Compound	Symmetry	Method	Remark	E_form [eV atom⁻¹]	experiment
breithauptite (NiSb)	-	PW91	doubtful: it includes the strain energy of another functional's geometry	-0.3	formation enthalpy = -66.2 kJ/mol, or -0.343 eV/atom (NiAs type, 298 K)
Nb2AsP3	Cm	GGA-PBE	-	-0.7	-
SnCuO2	P4mm, #99	PBE+D3	doubtful: it includes the strain energy of another functional's geometry	-0.8	-
Ho6Tb2Fe5C12	C2/m, #12	GGA-PBE	-	-0.2	-
tetragonal PbTiO3	P4mm, #99	r²SCAN	-	-2.6	formation enthalpy = -1191 kJ/mol (single crystal, 298 K, Knudsen effusion mass spectrometry with DSC heat capacities)
Ta3Si4C5Ge2	Cm, #8	GGA-PBE	doubtful: it includes the strain energy of another functional's geometry	0.1	-
Zr2CO	P63/mmc	SevenNet-0 (machine-learned potential)	-	-1.7	-
AuBiNF	P3m1	PBE+D3(BJ)	-	0.1	-